| formula | space group | case | method | remark | result | experimental value |
|---|---|---|---|---|---|---|
| BaLaCo$_{2}$O$_{6}$ | P4/mmm | spins ferromagnetic | DFT (PBEsol) | doubtful | largest spin moment on one atom 1.694 μB | - |
| Li$_{2}$GeCrS$_{6}$ | R3 | on the lattice of Li2GeMoS6 | DFT (PBE) | doubtful | density of states within about 0.2 eV of the Fermi level 0.176 states/eV per atom | - |
| InGa$_{2}$P$_{2}$As | Imm2 | - | PET-MAD-S 1.6 (machine-learned potential) | - | lowest optical phonon at the zone centre (negative if imaginary) 66.41 cm⁻¹ | - |
| WMo3N4 | C2/m | - | PET-OMAD-S (machine-learned potential) | - | volume 10 Å³ per atom | - |
| Sb$_{2}$S$_{3}$ (antimony(III) sulfide) | - | 2D form, +4.8% uniaxial strain along a shortest lattice vector, other dimensions held | DFT (PBEsol) | - | energy relative to the unstrained cell 13.90 meV/atom; uniaxial stress, positive in tension 3.499 N/m | - |
| GaAl$_{2}$BN$_{4}$ | P$\bar{6}$m2 | at 2 GPa | PBE+D3(BJ) | - | change in volume -5.356 % | - |
| TiIr$_{2}$NiSi$_{4}$ | Pm | - | PET-OMat-S (machine-learned potential) | - | volume 14 Å³ per atom | - |
| tetragonal barium titanium oxide | - | - | r2SCAN+SOC | doubtful | hole mass (harmonic mean over directions) 1.229 m_e | - |
| PdV$_{2}$O$_{6}$ | R3 | - | PBE+U | - | largest spin moment on one atom 1.140 μB | - |
| BiSbS3 | - | sheet | DFT (PBE) | - | formation energy -0.3 eV per atom | - |
| cubic zirconium oxide sulfide | - | - | SevenNet-l3i5 (machine-learned potential) | - | volume 16 Å³ per atom | volume 15.40 Å³/atom (diffraction) |
| SnSiO4 | Cmmm | at 6 GPa | DFT (PBE) | - | lattice constant a 6.274 Å; lattice constant b 6.436 Å; lattice constant c 2.960 Å; density 5.857 g/cm³; mean distance to the nearest neighbour 1.838 Å; mean distance from the Sn site to its 6 nearest neighbours 2.042 Å | - |
| CuAu-ordered In$_{0.5}$Ga$_{0.5}$P | - | - | GFN1-xTB (tight binding) | - | elastic constant C44 42.31 GPa; Poisson's ratio (Hill average) 0.302; Vickers hardness (empirical estimate) 4.972 GPa; longitudinal speed of sound in a polycrystal 5.226 km/s; transverse speed of sound in a polycrystal 2.783 km/s; elastic Debye temperature 320.6 K | - |
| Ag2CdTl | Pmm2 | -2% uniaxial strain along [100] | PET-MAD-S 1.6 (machine-learned potential) | - | energy relative to the unstrained cell 1.113 meV/atom; uniaxial stress, positive in tension -0.908 GPa | - |
| CaZrO$_{3}$ (calcium zirconium oxide) | Pm$\bar{3}$m | on the lattice of CaTiO3 | DFT (PBE) | - | mean electron effective mass 0.46 electron masses | - |
| CdSnO$_{3}$ (cadmium metastannate) | Cm | - | HSE06@PBE | - | calculated band gap 1.4 eV | CdSnO3 (Pnma): optical gap 3.0 eV (at an unstated temperature) |
| HfTaC$_{2}$ | P4/mmm | on the lattice of VTaC2 | DFT (PBEsol) | - | mean distance to the nearest neighbour 2.152 Å; mean distance from the Hf site to its 6 nearest neighbours 2.158 Å | - |
| WTaTe4 | - | sheet, +1.5% biaxial strain in its plane | DFT (PBE) | doubtful | energy relative to the unstrained cell 5.245 meV/atom | - |
| Rb$_{3}$Cl$_{2}$Br | P$\bar{6}$m2 | - | PET-MAD-S 1.6 (machine-learned potential) | - | volume 38 Å³ per atom | - |
| MgAlSi | P4/nmm | - | DFT (r2SCAN) | - | formation energy 0.0 eV per atom | - |
| NbSi$_{5}$C$_{6}$ | P3m1 | +1.6% biaxial strain in the (0001) plane | PET-OMat-S (machine-learned potential) | - | energy relative to the unstrained cell 7.728 meV/atom; mean in-plane stress, positive in tension 6.934 GPa | - |
| ordered Ge$_{2.5}$Si$_{0.5}$C | R3m | -1% biaxial strain in the (0001) plane | GFN1-xTB (tight binding) | - | volume 18 Å³ per atom | - |
| Ge$_{4}$SnS$_{3}$Te$_{2}$ | I4mm | - | DFT (r2SCAN) | - | formation energy -0.1 eV per atom | - |
| Fe$_{4}$PtPdNi$_{2}$ | Pmm2 | -4.5% biaxial strain in the (100) plane, other dimensions held | DFT (PBEsol) | - | net magnetic moment 1.5 μB per atom | - |
| Co4Hf4Ge7 | I4/mmm | - | DFT (PBE) | - | net magnetic moment 0.0 μB per atom | - |
| NaH$_{2}$As$_{3}$O$_{9}$ | P$\bar{1}$ | - | DFT (PBEsol) | - | lattice constant a 7.248 Å; lattice constant b 7.563 Å; lattice constant c 7.947 Å; density 3.720 g/cm³; mean distance to the nearest neighbour 1.563 Å; shortest distance from O to its first shell of neighbours 1.012 Å | a = 7.167, b = 7.575, c = 7.85 Å (diffraction structure determination, on the paper's own axes) |
| chalcopyrite BeSiN2 | I-42d | - | mBJ | doubtful | mean electron effective mass 0.39 electron masses | - |
| MnSnO3 | R-3 | on the lattice of MnGeO3 | mBJ | - | net magnetic moment 0.0 μB per atom | - |
| RbBSe$_{3}$ | P2$_{1}$/c | - | PET-OMAD-S (machine-learned potential) | - | volume 27 Å³ per atom | volume 26.77 Å³/atom (diffraction) |
| Ba$_{2}$BiTaO$_{6}$ | C2/m | - | HSE06@PBE | - | calculated smallest direct gap 3.749 eV | Ba2BiTaO6 (R-3): band gap 3.2 eV (film, 40 nm, optical absorption) |
| NaAuC2N2 | R-3 | at 7.5 GPa | DFT (r2SCAN) | - | volume 14 Å³ per atom | - |
| Nd$_{4}$Fe$_{16}$B$_{3}$C | P$\bar{6}$m2 | - | DFT (PBE) | - | lattice constant a 5.146 Å; lattice constant c 13.97 Å | - |